[PBE0] defect chalcopyrite zinc indium telluride, structure relaxed with r2SCAN+rVV10: computed energy band gap = 2.33 eV [experimental value: band gap = 1.4 eV (roughly, a direct gap, at an unstated temperature, by optical absorption)]
[r2SCAN] BaZnP2O7 (barium zinc pyrophosphate) (No. 2): computed energy band gap = 5.26 eV
[HSE06+D3] tetragonal CsAuBr3 perovskite (I4/mmm): computed energy band gap = 1.01 eV [experimental value: band gap = 1.6 eV (optical measurement)]
[r²SCAN0] S4TaTl3 (No. 217), structure relaxed with r2SCAN+rVV10: computed energy band gap = 4.13 eV [experimental value: optical gap = 2.6 eV (optical transmittance edge)]
[PBE0] AlCl3 (C2/m): computed energy band gap = 7.68 eV
[HSE06 with spin-orbit coupling] B6Na3O13V (No. 19), single point on the r2SCAN geometry: computed energy band gap = 5.17 eV
[PBE0] Pb4V2O4(Se2O5)(SeO3)4 (Fdd2): computed energy band gap = 4.55 eV
[revTPSS] CrP4 (C2/c): computed energy band gap = 0.00 eV
[HSEsol] Ag2GeIn2Se6 (No. 9): computed energy band gap = 1.30 eV [experimental value: optical gap = 1.55 eV (single crystal, 300 K, at fixed absorption level 300 cm-1, optical transmission)]
[HSEsol] spinel cobalt chromite (No. 227): computed energy band gap = 3.70 eV [experimental value: band gap = 2.5 eV (single crystal, 10 K, optical conductivity onset from reflectivity)]
[HSE06+D3] spinel CdFe2O4 (Fd-3m): computed energy band gap = 3.38 eV [experimental value: band gap = 2.3 eV (n-type electrode)]
[r2SCAN] O11Pb2Se2V2 (No. 2): computed energy band gap = 2.65 eV [experimental value: O11Pb2Se2V2 (triclinic): band gap = 2.39 eV]
[HSEsol] phenakite (beryllium silicate): computed energy band gap = 7.88 eV [experimental value: band gap = 8.5 eV (single crystal, 300 K, estimate from VUV reflection and luminescence excitation spectra)]
[G0W0 from r²SCAN] LiI (Fm-3m), on the r2SCAN+rVV10 structure: computed energy band gap = 6.54 eV [experimental value: band gap = 6.4 eV]
[revPBE] ZrSnS3 (Pnma) (remark: it relaxed far from the starting structure): computed energy band gap = 1.38 eV [experimental value: band gap = 1.16 eV (powder, optical measurement)]
[CAM-B3LYP] orthorhombic dicalcium germanide, single point on the r2SCAN geometry: computed energy band gap = 3.03 eV
[LC-ωPBE] BaFe12O19 (P63/mmc), on the r2SCAN+U structure: computed energy band gap = 7.95 eV
[r2SCAN] antifluorite K2Se (Fm-3m): computed energy band gap = 2.55 eV
[AM05] NbFeSb (F-43m): computed energy band gap = 0.52 eV [experimental value: band gap = 0.41 eV (room-temperature FTIR reflectance)]
[B3LYP] MgS (magnesium sulfide) (No. 216): computed energy band gap = 4.87 eV
[LC-ωPBE] empressite (AgTe), structure relaxed with r2SCAN+rVV10: computed energy band gap = 4.81 eV [experimental value: band gap = 0.73 eV (orthorhombic)]
[HSE06, corrected for spin-orbit coupling] Ni3TeO6 (nickel orthotellurate) (No. 146): computed energy band gap = 3.50 eV [experimental value: optical gap = 2.6 eV (roughly, the onset of strong interband transitions, at 4.2 and 300 K, from optical transmittance, on a single crystal)]
[an optimally tuned hybrid with spin-orbit coupling] rock-salt strontium selenide, structure relaxed with r2SCAN+rVV10: computed energy band gap = 3.78 eV [experimental value: optical gap = 3.73 eV (NaCl type, 300 K, absorption edge)]
[MS2] layered LiCoO2 (R-3m): computed energy band gap = 2.46 eV
[BEEF-vdW] SrHfO3 (Pnma): computed energy band gap = 4.28 eV [experimental value: SrHfO3 (Pnma): band gap = 6.1 eV (film, spectroscopic ellipsometry)]
[mBJ] AgRb2S4V (No. 70), structure relaxed with r2SCAN+rVV10: computed energy band gap = 1.78 eV
[r²SCAN0] Rb2CO3 (P21/c): computed energy band gap = 6.35 eV
[HSEsol] beta-uranium trioxide: computed energy band gap = 3.37 eV [experimental value: band gap = 2.17 eV (experimental value quoted from Idriss)]
[CAM-B3LYP] ZnAl2O4 spinel (Fd-3m), on the r2SCAN structure: computed energy band gap = 9.34 eV
[B3LYP] BiO(IO3) (Pca21): computed energy band gap = 4.29 eV [experimental value: optical gap = 3.13 eV (orthorhombic, powder, indirect, Tauc plot, UV-vis diffuse reflectance)]
[HSE06] AgI2O8V (No. 56), single point on the r2SCAN geometry: computed energy band gap = 2.72 eV
[HSE06 with spin-orbit coupling] Cs3Sb2I9 (P-3m1), on the r2SCAN+rVV10 structure: computed energy band gap = 1.69 eV [experimental value: band gap = 2.05 eV (layered perovskite)]